Task: estimate the HSE06@PBE result for the (112̄0) facet of PbSnSSe [R3m] (4.2 Å film).
Answer: electron affinity 3.2 eV

Q: What does vdW-DF-cx give for the neutral Se vacancy in NbWSe₂Te₂ [P6̄m2] (24-atom cell, from the pure elements) (remark: doubtful: it includes the strain energy of another functional's geometry)?
A: The formation energy is 4.3 eV.

Task: estimate the PBEsol result for a neutral O vacancy (next to 1 Ta and 1 Ti) in Ba2TiTaO6 [P4/mmm] (30-atom cell).
Answer: density of states within about 0.4 eV of the Fermi level 0.292 states/eV per atom

Q: What does PBEsol give for the (100) facet of monoclinic InGaO₃ [C2/m] (6.4 Å film)?
A: The mean distance to the nearest neighbour is 1.914 Å, the distance between the film's outermost nuclei is 4.289 Å and the shortest distance between two atoms is 1.850 Å.

Task: estimate the LDA result for a sheet of TlGaTeS [R3m] (4 layers).
Answer: work function 4.8 eV

Q: What does PBE give for the (112̄0) facet of ordered Cd₀.₅Hg₀.₅Se [P3m1] (4.4 Å film)?
A: The mean distance to the nearest neighbour is 2.600 Å, the distance between the film's outermost nuclei is 2.630 Å and the shortest distance between two atoms is 2.599 Å.

Task: estimate the PBE+D3(BJ) result for Mo4S5Se3 [Pm].
Answer: mean distance from Se to its 3 nearest neighbours 2.520 Å

Task: estimate the SCAN result for LuYIr6B2C2 [P-6m2].
Answer: density of states within about 0.4 eV of the Fermi level 0.317 states/eV per atom

Task: estimate the PBE result for an atomically thin sheet of SnSiS₂Se₂ (remark: doubtful).
Answer: ionization energy 5.7 eV

Task: estimate the PBE result for the (100) facet of PtNiSi₂ [Pmn2₁] (5.3 Å film).
Answer: mean distance to the nearest neighbour 2.307 Å, distance between the film's outermost nuclei 3.392 Å and shortest distance between two atoms 2.250 Å

Task: estimate the SCAN result for CdGeFe4O8 [F-43m] (remark: doubtful: it includes the strain energy of another functional's geometry).
Answer: formation energy -1.5 eV/atom

Task: estimate the PBE result for the (110) facet of SiSe₂ [I4̄2d] (6.3 Å film).
Answer: mean distance to the nearest neighbour 2.206 Å, distance between the film's outermost nuclei 6.527 Å and shortest distance between two atoms 2.095 Å

Q: What does PBEsol give for P substituting for N (next to 6 Mo) in ordered W₀.₂₅Mo₀.₇₅N [P3̄m1] (1 in 16)?
A: The substitution energy is 2.0 eV.

Task: estimate the rSCAN result for the (010) facet of Ga₄PAsSb₂ [Cm] (6.2 Å film).
Answer: computed smallest direct gap 0.580 eV

Task: estimate the LDA result for the (001) facet of ordered Hf₀.₅Zr₀.₅O₂ [P2₁/c] (10.7 Å film).
Answer: computed smallest direct gap 3.507 eV

Q: What does PBE give for Ni₄AgCuIn₂ [Pm]?
A: The density of states within about 0.4 eV of the Fermi level is 0.611 states/eV per atom.

Q: What does PBEsol give for the neutral I vacancy in La₂Al₂I [P6₃/mmc] (30-atom cell)?
A: The density of states within about 0.4 eV of the Fermi level is 0.594 states/eV per atom.

Q: What does PBE give for wurtzite MgTe?
A: The volume is 34 Å³/atom.
In the lab, it shows a volume of 32.42 Å³/atom (diffraction).

Task: estimate the r2SCAN result for the (100) surface of TaWN2 [Imm2] (5.8 Å film).
Answer: mean distance to the nearest neighbour 2.098 Å, distance between the film's outermost nuclei 4.200 Å and shortest distance between two atoms 2.054 Å

Task: estimate the PBEsol result for MgCd₂Zn₂Te₅ [Imm2].
Answer: lattice constant a 4.448 Å, lattice constant b 4.454 Å, lattice constant c 31.76 Å, density 5.373 g/cm³, mean distance to the nearest neighbour 2.705 Å and shortest distance between two atoms 2.653 Å

Q: What does PBEsol give for KTiO₃ [Pmm2]?
A: The lattice constant a is 3.634 Å, the lattice constant b is 3.634 Å and the lattice constant c is 5.581 Å.

Task: estimate the r2SCAN result for the (010) facet of In₂GaAsSb₂ [Imm2] (19.9 Å film) (remark: doubtful: the gap is so narrow that the bands may be crossed or inverted).
Answer: computed band gap 0.1 eV

Q: What does r2SCAN give for Fe substituting for Al in AlB2 [P6/mmm] (1 in 8)?
A: The substitution energy is 0.2 eV.

Q: What does rev-vdW-DF2 give for a sheet of orthorhombic GeS [Pnma] (1 layer)?
A: The mean electron effective mass is 0.80 m_e.

Task: estimate the HSEsol result for ordered KBr₀.₇₅Cl₀.₂₅ [Im3̄m].
Answer: computed widest gap near the Fermi level 5.363 eV and computed gap between filled and empty levels 5.363 eV

Task: estimate the PET-OMat-S (machine-learned potential) result for As substituting for P in CdSnPSb [R3m] (1 in 7).
Answer: substitution energy -0.1 eV

Task: estimate the r2SCAN result for vanadium substituting for Hf in HfGeO₄ [C2/c] (1 in 4).
Answer: largest spin moment on one atom 1.067 μB

Q: What does PBEsol give for Ag substituting for Cu in L11 PtCu (6.25% Ag)?
A: The density of states within about 0.4 eV of the Fermi level is 0.516 states/eV per atom.

Task: estimate the PBEsol result for In₃Ga₃P₃SbAs₂ [Cm].
Answer: formation energy -0.2 eV/atom

Task: estimate the r2SCAN+rVV10 result for the (010) facet of Mo₃Al [Immm] (8.8 Å film).
Answer: work function 4.9 eV

Task: estimate the SCAN result for Hf₂SnSiO₈ [Immm].
Answer: mean electron effective mass 0.39 m_e

Task: estimate the MACE-MPA-0+D3(BJ) (machine-learned potential) result for ordered Si₀.₂₅Ge₀.₇₅O₂ [C2].
Answer: formation energy -2.1 eV/atom